With rev-vdW-DF2, we obtain for VPtS2Se2 (space group Pm, No. 6) (fixed TaPtS2Se2 cell) a magnetic moment of 0.2 μB/atom.
Calculations on TiVPd10 (space group C2/m, No. 12) with BEEF-vdW yield a magnetic moment of 0.1 μB/atom.
Calculations on PbMoF6 (space group P312, No. 149) (-1.5% strain applied along the [0001] axis) with r2SCAN yield a magnetic moment of 0.2 μB/atom.
With PBEsol, we obtain for IrCo5 (space group P-62m, No. 189) (sheared by +1.2% between the [1-100] and [0001] axes) a magnetic moment of 1.3 μB/atom.
With r2SCAN, we obtain for FeTeCl7 (space group P1, No. 1) (pressure: 8 GPa) a magnetic moment of 0.6 μB/atom.
With PBEsol, we obtain for Ba4TiRu3O12 (space group R-3m, No. 166) (pressure: 2.5 GPa) a magnetic moment of 0.1 μB/atom.
Calculations on Pt5NiP (space group P4/mmm) with LDA yield a magnetic moment of 0.0 μB/atom.
Calculations on CsNpAgS3 (space group Cmcm, No. 63) ((001) plane strained biaxially by +3.6%) with LDA yield a magnetic moment of 0.5 μB/atom.
Calculations on LuFe2CoC (space group P4/mmm, No. 123) (fixed ScFe2CoC cell) with r2SCAN (remark: doubtful: a control may not isolate what it is meant to, or may not be quite as described) yield a magnetic moment of 0.9 μB/atom.
Calculations on VPd5Te (space group P4/mmm, No. 123) with TM yield a magnetic moment of 0.0 μB/atom.
Calculations on Rh4Ni3 (space group Cm) (at 7.5 GPa) with r2SCAN yield a magnetic moment of 0.6 μB/atom.
Calculations on UIr3B2 (space group P6/mmm, No. 191) (+1.5% [0001] uniaxial strain, lateral dimensions fixed) with PBEsol+SOC yield a magnetic moment of 0.3 μB/atom.
With optPBE-vdW, we obtain for Sc3CrN4 (space group P2/c, No. 13) a magnetic moment of 0.0 μB/atom.
With HSE06, we obtain for Fe2Co5Ni (space group I4/mmm, No. 139) (-1% strain applied along the [001] axis) (remark: doubtful: the cells may be in different spin or electronic states, so their differences needn't come from the stated change) a magnetic moment of 2.0 μB/atom.
With r²SCAN+rVV10, we obtain for H4CuO2F2 (space group C2/m, No. 12) a magnetic moment of 0.1 μB/atom.
With HSE06, we obtain for MnNi2In3 (space group P4/mmm, No. 123) (pressure: 6 GPa) a magnetic moment of 0.0 μB/atom.
Calculations on Mg5CuNi2O8 (space group P4/mmm, No. 123) with AM05 yield a magnetic moment of 0.1 μB/atom.
With r2SCAN, we obtain for BiVF6 (space group Fm-3m, No. 225) a magnetic moment of 0.2 μB/atom.
Calculations on MoVTe4 (space group P-3m1, No. 164) with rev-vdW-DF2 yield a magnetic moment of 0.1 μB/atom.
With TASK, we obtain for Cd3MnTe4 (space group R3m, No. 160) (spin-polarized, FM) a magnetic moment of 0.6 μB/atom.
With rMS-RPBEl, we obtain for FeCo2Sn (space group P4/mmm, No. 123) a magnetic moment of 1.4 μB/atom. As measured, FeCo2Sn (Fm-3m) has a saturation moment per atom of 1.295 μB (film, 5 K, magnetometry).
With r2SCAN, we obtain for cubic spinel cobalt ferrite (pressure: 3 GPa) (remark: doubtful: two programs disagree under PBEsol) a magnetic moment of 1.9 μB/atom. As measured, CoFe2O4 (spinel, Fd-3m) at ambient pressure has a saturation moment per atom of 0.529 μB (0 K).
Calculations on Mg2GdCu (space group I4/mmm, No. 139) (fixed Mg2GdAg cell) with LDA (VWN) yield a magnetic moment of 0.0 μB/atom.
With rVV10, we obtain for C4H12Br4CuN2 (space group C2/c) (at 12 GPa) a magnetic moment of 0.0 μB/atom.